Computed values

Compound & Space group & Theory & Result & experiment \\
\hline
Cs$_{2}$MgCd$_{2}$Te$_{4}$ & C2/m, monoclinic & r²SCAN+rVV10 shifted to the HSE06 gap & RI at 589 nm (close to the ab-plane normal) 2.60; index of refraction for b-polarized light (589 nm) 2.67; principal refractive index at 589 nm (3° from a) 2.77 & - \\
KSrB$_{5}$O$_{9}$ & P2$_{1}$/c, monoclinic & r²SCAN shifted to the HSE06 gap & index of refraction for b-polarized light (589 nm) 1.55; n (λ = 589 nm, E at 35° to c) 1.59; principal refractive index at 589 nm (38° from a) 1.59 & - \\
Cl$_{6}$Tl$_{2}$U & C2/m & r²SCAN+U shifted to the HSE06 gap & n (λ = 589 nm, E at 32° to c) 1.87; index of refraction for b-polarized light (589 nm) 1.89; principal refractive index at 589 nm (37° from a) 1.92 & - \\
α-LiAlSiO$_{4}$ & R3, rhombohedral & r²SCAN shifted to the HSE06 gap & ordinary refractive index at 589 nm 1.56; real part of the refractive index for E ∥ c at 589 nm 1.57 & refractive index = 1.572 (for visible light polarised in the basal plane), refractive index = 1.586 (for visible light polarised along c) \\